Computed values

orthorhombic palladium disulfide | rVV10 | volume 20 Å³ per atom; vs experiment: volume 18.99 Å³/atom (diffraction)
HfTiMo2C4 in C2/m, -3% uniaxial strain along [010] | r²SCAN | volume 11 Å³ per atom
CdHgSe3Zn in #156 | GGA-PBE | volume 28 Å³ per atom
LaTi2Ga2Sb in P4mm, at 2 GPa | GGA-PBE | volume 22 Å³ per atom
AgCo2Cu3Sn2 in #160 | MACE-MPA-0 (machine-learned potential) | volume 15 Å³ per atom
Co4HfZrSi4 in Cmmm, +3% biaxial strain in the (001) plane | r²SCAN | volume 14 Å³ per atom
BrH5Rb2Sn2 in #123, external pressure of 1 GPa | GGA-PBE | volume 21 Å³ per atom
2H-Si0.5Ge0.5 | PW91 | volume 22 Å³ per atom
GeN2OSi in #8 | GGA-PBE | volume 13 Å³ per atom
magnesium tin nitride (MgSnN2) in #156 | SevenNet-l3i5 (machine-learned potential) | volume 15 Å³ per atom
ordered PdSi0.25Ge0.75 in #11, external pressure of 12 GPa | GGA-PBEsol | volume 14 Å³ per atom
ordered Ge0.125Si0.875C in #160, biaxial ε_∥ = +0.8%, (0001) plane | GGA-PBE | volume 11 Å³ per atom
ScGe in Cmcm | MACE-MPA-0 (machine-learned potential) | volume 19 Å³ per atom
L12-ordered Fe3Pt, biaxial ε_∥ = +2%, (001) plane | GGA-PBE | volume 13 Å³ per atom; vs experiment: unstrained Fe3Pt (Pm-3m): volume 14.49 Å³/atom (diffraction)
MgSSe2Zn2 in #164 | r²SCAN | volume 18 Å³ per atom
copper dialuminide (CuAl2) in #164 | EAM (force field) (remark: doubtful: it relaxed to a cell whose proportions differ from the given one's by over 8%) | volume 15 Å³ per atom; vs experiment: CuAl2 (I4/mcm): volume 14.96 Å³/atom (diffraction)
S3SnSr in #62 | GGA-PBEsol | volume 22 Å³ per atom
AlAuSe2 in #31 | PET-OMat-S+D3(BJ) (machine-learned potential) | volume 23 Å³ per atom
CuGaSTe in #160, under uniaxial strain of +2% in the [0001] direction | GGA-PBEsol | volume 23 Å³ per atom
Cs2F12Zn3Zr in #166, biaxial ε_∥ = +2.4%, (0001) plane | SevenNet-l3i5 (machine-learned potential) | volume 18 Å³ per atom
ordered PbS0.8Se0.2 in #139 | MACE-MPA-0 (machine-learned potential) | volume 28 Å³ per atom
CSi3 in #156, under uniaxial strain of +1% in the [0001] direction | GGA-PBE | volume 15 Å³ per atom
LiAgCrF6 in P-31c | PBE+U | volume 13 Å³ per atom
Ga2O8Sc2Si in #12 | GGA-PBE | volume 12 Å³ per atom
indium(II) telluride (InTe) in #12 | PBE+D3(BJ) | volume 30 Å³ per atom; vs experiment: InTe (Fm-3m): volume 29.22 Å³/atom (diffraction)
O8TiV3 in #10, external pressure of 5 GPa | r²SCAN | volume 10 Å³ per atom
ordered Si0.5Ge2.5N4 in #6 | PET-OMat-S (machine-learned potential) | volume 12 Å³ per atom
S4Se3Zn7 in #160, ordering with R3m symmetry, 43% of pairs unlike | r²SCAN | volume 21 Å³ per atom
rock-salt hafnium(III) nitride | GGA-PBE | volume 12 Å³ per atom; vs experiment: volume 11.53 Å³/atom (diffraction)
ordered Sn0.25Si0.75 in #156, biaxial ε_∥ = -0.8%, (0001) plane | GGA-PBE | volume 24 Å³ per atom
ordered Mg0.25Cd0.25Zn0.5O in #156 | DFT-LDA | volume 12 Å³ per atom
Li2TaOsS6 in R3 | GGA-PBEsol | volume 17 Å³ per atom